Computed values

DFT-LDA run on t-Te, +2% uniaxial strain along [1-100] finished: strain-induced change in total energy = 1.265 meV atom⁻¹, uniaxial stress (tension positive) = 0.635 GPa
r²SCAN run on HfZrO4 (space group P-4m2), +1.5% biaxial strain in the (100) plane finished: length of lattice vector c = 5.294 Å, ρ_calc = 8.101 g cm⁻³, average nearest-neighbour interatomic distance = 2.060 Å, shortest Zr–neighbor distance in the first coordination shell = 2.054 Å, maximum first-shell Zr–neighbour separation r_max = 2.081 Å, out-of-plane strain normal to (100) = -1.164 %
GGA-PBEsol run on hcp Pd finished: D(E) averaged from about 0.2 eV below to about 0.2 eV above EF = 2.452 states/eV per atom, average Fermi velocity = 2.378 10⁵ m/s
GLLB-SC run on Ga3AlN4 (space group Cm), +2.4% uniaxial strain along [001], other dimensions held finished: calculated smallest direct gap = 3.656 eV [expt.: Ga3AlN4 (alloy, P63mc): band gap = 3.95 eV (film, 106 nm, 300 K, spectroscopic ellipsometry)]
CHGNet 0.3.0+D3(BJ) (machine-learned potential) run on rhombohedral NiBr2 (space group R-3m, no. 166), +2.4% biaxial strain in the (0001) plane (remark: without LO-TO splitting) finished: top zone-centre optical mode = 150 cm-1
revTPSS run on monoclinic CoIrTi2CuAl5 (space group Pm, no. 6) (remark: doubtful: it includes the strain energy of another functional's geometry) finished: ΔEf = -0.48 eV atom⁻¹
HSE run on La2Sc4InGaN8 (space group Cmmm) finished: calculated band gap = 1.01 eV
PBE+D3(BJ) run on CaZnCl4, isolated sheet finished: valence band maximum below the vacuum level = 8.11 eV
GGA-PBEsol run on BaSrO2 (space group R-3m), -3.6% biaxial strain in the (11-20) plane, other dimensions held finished: average in-plane stress (tensile positive) = -8.581 GPa
GGA-PBEsol run on ordered Ge0.5Sn0.5O, isolated sheet finished: calculated band gap = 2.44 eV
PET-OMat-S (machine-learned potential) run on tetragonal CsLiPb2Cl6 (space group P4/mmm, no. 123) finished: lowest optical-branch frequency at the BZ center (negative for an imaginary mode) = -179.5 cm-1
GGA-PBE run on SnPbGe2 (space group R3m), +1% uniaxial strain along [0001] finished: average volume per atom = 31.7 Å3/atom
GGA-PBE run on B2 MnAu (space group Pm-3m, no. 221) finished: K0 = 113 GPa
MS2 run on trigonal ZrTiVN3 (space group P3m1, no. 156), -0.8% uniaxial strain along [1-100] finished: D(E) averaged from about 0.2 eV below to about 0.2 eV above EF = 0.492 states/eV per atom
GGA-PBEsol run on cubic CoFe2O4 (space group Fd-3m, no. 227), -3% biaxial strain in the (001) plane finished: D(E) averaged from about 0.4 eV below to about 0.4 eV above EF = 0.807 states/eV per atom, spin polarization ratio near the Fermi energy = -89.04 %, highest spin moment of any atom = 2.133 μB, strain-induced change in total energy = 12.74 meV atom⁻¹, average in-plane stress (tensile positive) = -7.418 GPa
GGA-PBE run on rock-salt PbSe (space group Fm-3m, no. 225), -2% uniaxial strain along [111] finished: average volume per atom = 29.9 Å3/atom [expt.: unstrained PbSe (Fm-3m): volume = 28.67 Å³/atom (298 K, diffraction)]
PET-MAD-S 1.6 (machine-learned potential) run on cubic Zr6Co7Al16 (space group Fm-3m, no. 225), +1% uniaxial strain along [001] finished: average volume per atom = 14.9 Å3/atom
GGA-PBE run on rhombohedral Li2ZrMoO6 (space group R3, no. 146) finished: static dielectric constant κ = 36.7
r²SCAN run on trigonal AlGa2As3 (space group P3m1, no. 156) finished: average volume per atom = 22.8 Å3/atom
GGA-PBEsol run on tetragonal YCo2Si2 (space group I4/mmm, no. 139) finished: ΔEf = -0.90 eV atom⁻¹
r2SCAN+rVV10 run on monoclinic PtRu3GeSi3 (space group Pm, no. 6), on the lattice of PtNi3GeSi3 finished: D(E) averaged from about 0.2 eV below to about 0.2 eV above EF = 0.620 states/eV per atom
GGA-PBE run on orthorhombic ScBi2AlO6 (space group Imm2, no. 44) finished: calculated smallest direct gap = 2.148 eV
GGA-PBEsol run on tetragonal HfTa2NbC4 (space group I4/mmm, no. 139), +1.5% biaxial strain in the (110) plane finished: lattice parameter a = 4.495 Å, length of lattice vector c = 9.089 Å, ρ_calc = 12.32 g cm⁻³, average nearest-neighbour interatomic distance = 2.248 Å, shortest C–neighbor distance in the first coordination shell = 2.247 Å, maximum first-shell C–neighbour separation r_max = 2.275 Å
r²SCAN run on orthorhombic ordered Cd0.5Zn0.5Te (space group Pmn21, no. 31), -1% biaxial strain in the (001) plane finished: average volume per atom = 31.3 Å3/atom